We ran r²SCAN on SnHg3F6 (space group P21/c) and found that its volume is 20.0 Å³/atom. When bismuth tantalate (space group C2/c) is calculated with r²SCAN, the volume is 13.9 Å³/atom. As measured, BiTaO4 (Pnna) has a volume of 13.72 Å³/atom (diffraction). When Li2MgGa (space group F-43m) is calculated with PBE, the volume is 17.4 Å³/atom. When CoReSi (space group P4/nmm) is calculated with r²SCAN, the volume is 12.2 Å³/atom. When Rh5NiVHf (space group P4/mmm) is calculated with PBEsol, the volume is 13.6 Å³/atom. When CsBrF2 (space group P4/mmm) is calculated with r²SCAN, the volume is 26.6 Å³/atom. When AlMgGe (space group P4/nmm) is calculated with PBEsol, the volume is 18.7 Å³/atom. We ran LDA on ZrRu2Be (space group Fm-3m) and found that its volume is 13.6 Å³/atom.